{"compound": "Ni2GeO6", "space_group": "C2/m, No. 12", "system": "on the lattice of Pd2GeO6", "method": "HSE06", "calculated band gap [eV]": 1.97}
{"compound": "Li2HgGeS2Se2", "space_group": "C2, No. 5", "method": "PBEsol", "remark": "doubtful", "mean electronic relative permittivity": 6.828, "long-wavelength refractive index (mean over directions)": 2.613}
{"compound": "LaAg3Si2", "space_group": "Cmmm, No. 65", "method": "HSE06", "calculated band gap [eV]": 0.00}
{"compound": "Sr2SnPbO6", "space_group": "Cm, No. 8", "method": "HSE06", "volume [Å³ per atom]": 15.6}
{"compound": "Cu2CaGeTe4", "space_group": "I-42m, No. 121", "system": "-2.4% biaxial strain in the (100) plane, other dimensions held", "method": "PBEsol", "remark": "without LO-TO splitting", "highest zone-center phonon frequency [cm⁻¹]": 239}
{"compound": "MgSiPSb", "space_group": "Cc", "method": "MACE-MPA-0+D3(BJ) (machine-learned potential)", "bulk modulus [GPa]": 70}
{"compound": "PdPtSn2", "space_group": "Pmn21, No. 31", "method": "revTPSS", "remark": "doubtful: it includes the strain energy of another functional's geometry", "formation energy [eV per atom]": -0.61}
{"compound": "1T-HfSe2", "space_group": "P-3m1", "system": "+0.8% uniaxial strain along [1-100]", "method": "vdW-DF3-opt1", "lowest optical phonon at the zone centre (negative if imaginary) [cm⁻¹]": 94.12}
{"compound": "half-Heusler ScRhTe", "method": "r2SCAN", "lattice constant a [Å]": 6.282, "density [g/cm³]": 7.379, "mean distance to the nearest neighbour [Å]": 2.720}
{"compound": "Lu2RuNi3", "space_group": "R-3m", "system": "-3.6% biaxial strain in the (10-10) plane, other dimensions held", "method": "WC", "density of states within about 0.2 eV of the Fermi level [states/eV per atom]": 0.823, "energy relative to the unstrained cell [meV/atom]": 47.53, "mean in-plane stress, positive in tension [GPa]": -16.42}
{"compound": "YHfRuIr", "space_group": "I4/mmm", "method": "LDA", "remark": "doubtful: it includes the strain energy of another functional's geometry", "energy of mixing from YHfIr2 and YHfRu2 in the P4/mmm structure [meV/atom]": -32.72}
{"compound": "Fr2LuAgBr6", "space_group": "Fm-3m", "system": "-0.75% uniaxial strain along [110]", "method": "r²SCAN+D3(BJ)-ATM", "lowest optical phonon at the zone centre (negative if imaginary) [cm⁻¹]": 24.32, "mean electronic relative permittivity": 3.483, "long-wavelength refractive index (mean over directions)": 1.866}
{"compound": "KLiSe", "space_group": "P4/nmm, No. 129", "method": "PBEsol", "bulk modulus [GPa]": 27}
{"compound": "ScGa2AlN4", "space_group": "P2/m, No. 10", "method": "HSE06", "calculated smallest direct gap [eV]": 3.328}
{"compound": "MoN", "space_group": "P63/mmc", "system": "at 1.5 GPa", "method": "PBEsol", "resistivity at 300 K [μΩ cm]": 14.6}
{"compound": "SrAg5", "space_group": "P6/mmm, No. 191", "method": "r2SCAN", "calculated band gap [eV]": 0.00}
{"compound": "Ag2Zn2In2Se5S", "space_group": "P1, No. 1", "method": "r²SCANh", "volume [Å³ per atom]": 25.5}
{"compound": "Ga8PAs7", "space_group": "R3m, No. 160", "method": "PET-OMat-S (machine-learned potential)", "volume [Å³ per atom]": 23.4}
{"compound": "VRu3", "space_group": "Pm-3m, No. 221", "method": "OFR2", "volume [Å³ per atom]": 13.4}
{"compound": "Pt6AgSb", "space_group": "Fm-3m", "method": "HSE06", "Poisson's ratio (Hill average)": 0.390, "longitudinal speed of sound in a polycrystal [km/s]": 4.005, "transverse speed of sound in a polycrystal [km/s]": 1.699, "elastic Debye temperature [K]": 227.3}
{"compound": "La4Pt4Bi3Sb", "space_group": "Imm2, No. 44", "method": "MACE-MPA-0 (machine-learned potential)", "formation energy [eV per atom]": -1.00}
{"compound": "In5B2PSb6", "space_group": "R3m", "method": "PBEsol", "volume [Å³ per atom]": 28.2}
{"compound": "Cs2NaInCl4", "space_group": "P2/m, No. 10", "method": "PBEsol", "remark": "without LO-TO splitting", "highest zone-center phonon frequency [cm⁻¹]": 160}
{"compound": "MgLaSn", "space_group": "P4/nmm", "method": "PBEsol", "lowest optical phonon at the zone centre (negative if imaginary) [cm⁻¹]": 59.91, "resistivity from phonons at 300 K (in the basal plane) [μΩ cm]": 57.54, "resistivity from phonons at 300 K (along c) [μΩ cm]": 96.75, "electron-phonon coupling constant λ": 0.367, "electrons' mean free path at 300 K [nm]": 4.162}
{"compound": "Sc4Au4CuAg3", "space_group": "I4mm, No. 107", "method": "r²SCAN+SOC", "formation energy [eV per atom]": -0.62}
{"compound": "In3AlP4", "space_group": "I-42m", "system": "-2.4% biaxial strain in the (100) plane, other dimensions held", "method": "r2SCAN", "mean distance to the nearest neighbour [Å]": 2.406, "shortest distance from In to its first shell of neighbours [Å]": 2.508, "longest distance from In to its first shell of neighbours [Å]": 2.524}
{"compound": "rocksalt MgO", "system": "+2% uniaxial strain along [001]", "method": "r2SCAN", "volume [Å³ per atom]": 9.3, "measured": "unstrained MgO (Fm-3m): volume 9.35 Å³/atom (300 K, diffraction)"}
{"compound": "Nb3RuN4", "space_group": "P-3m1, No. 164", "method": "r2SCAN", "density of states within about 0.2 eV of the Fermi level [states/eV per atom]": 0.600}
{"compound": "Rb2Se", "space_group": "Fdd2", "system": "on the lattice of Cs2Se", "method": "HSE06", "calculated smallest direct gap [eV]": 2.278}
{"compound": "Mg2GeO4", "space_group": "Fd-3m", "system": "+3% uniaxial strain along [001], other dimensions held", "method": "HISS", "lowest optical phonon at the zone centre (negative if imaginary) [cm⁻¹]": 201.2}
{"compound": "Pb2HgZn3O6", "space_group": "P3m1, No. 156", "method": "TM", "remark": "doubtful: the gap is so narrow that the bands may be crossed or inverted", "calculated smallest direct gap [eV]": 0.159}
{"compound": "AlB2N3", "space_group": "P3m1, No. 156", "system": "+0.5% uniaxial strain along [11-20]", "method": "r2SCAN", "volume [Å³ per atom]": 7.4}